Computed values

## monoclinic ordered Ge0.25Si0.75O2 (P2/m, monoclinic)
r²SCAN results
cell volume per atom: 8.2 A^3/atom

## tetragonal Co2FeAl (P4/mmm, tetragonal)
GGA-PBEsol results
cell volume per atom: 11.2 A^3/atom

## orthorhombic TiSi (Cmmm, orthorhombic), +2.25% (001) biaxial strain
GGA-PBE results
cell volume per atom: 14.9 A^3/atom

## PbSnSe2 (R-3m)
GGA-PBEsol results
cell volume per atom: 27.3 A^3/atom

## orthorhombic RbLiTa2O6 (Pmm2, orthorhombic)
MACE-MPA-0 (machine-learned potential) results
cell volume per atom: 13.3 A^3/atom

## monoclinic BiSb3Se4Te2 (Pm, monoclinic)
PBE+D3 results
cell volume per atom: 29.4 A^3/atom

## tetragonal Y5Mn4Rh11B4 (P4/mmm, tetragonal)
GGA-PBE results
cell volume per atom: 15.0 A^3/atom

## tetragonal CsTlClBr (P4mm, tetragonal)
GGA-PBE results
cell volume per atom: 43.0 A^3/atom

## rhombohedral PbCdS2 (R3m, rhombohedral), at a pressure of 6 GPa
PET-OMat-S (machine-learned potential) results
cell volume per atom: 27.1 A^3/atom

## monoclinic Ba2Ti2N3F3 (Cm, monoclinic), +1.6% (010) biaxial strain
PET-MAD-S 1.6 (machine-learned potential) results
cell volume per atom: 14.8 A^3/atom

## In3CuS3Te2 (P-62m)
GGA-PBEsol results
cell volume per atom: 33.6 A^3/atom

## monoclinic ordered Si0.5Ge0.5 (P2_1, monoclinic)
GFN1-xTB (tight binding) results
cell volume per atom: 21.3 A^3/atom

## rhombohedral LaSc2FeO6 (R3, rhombohedral)
GGA-PBE results
cell volume per atom: 12.7 A^3/atom

## tetragonal Ru2Ir2Cu3Al7 (P4mm, tetragonal), +1.2% (100) biaxial strain
GGA-PBE results
cell volume per atom: 13.7 A^3/atom

## monoclinic ordered W0.25Mo0.75N (P2/m, monoclinic), +2% [010] uniaxial strain
PET-MAD-S 1.6 (machine-learned potential) results
cell volume per atom: 10.1 A^3/atom

## tetragonal GeSi5 (I-4m2, tetragonal), -2.25% (001) biaxial strain
LDA results
cell volume per atom: 19.7 A^3/atom

## SiSn (F-43m)
PET-MAD-S 1.6 (machine-learned potential) results
cell volume per atom: 27.4 A^3/atom

## Sc3Tl (Pm-3m)
LDA+U results
cell volume per atom: 21.3 A^3/atom

## cubic PbHfO3
LDA results
cell volume per atom: 13.6 A^3/atom
lab value: PbHfO3 (Pbam): volume = 14.10 Å³/atom (100 K, diffraction)

## rhombohedral ReSSe (R3m, rhombohedral)
PBE+D3(BJ) results
cell volume per atom: 17.9 A^3/atom

## rhombohedral BaAl2TiO6 (R32, rhombohedral)
MACE-MPA-0+D3(BJ) (machine-learned potential) results
cell volume per atom: 10.9 A^3/atom

## orthorhombic CuNiCl4 (Cmmm, orthorhombic)
GGA-PBEsol results
cell volume per atom: 18.7 A^3/atom

## monoclinic Ge2Sb2Se5 (Cm, monoclinic)
optB88-vdW results
cell volume per atom: 27.8 A^3/atom

## cubic RuGe (Pm-3m, cubic), -1.2% [001] uniaxial strain
GGA-PBE results
cell volume per atom: 14.1 A^3/atom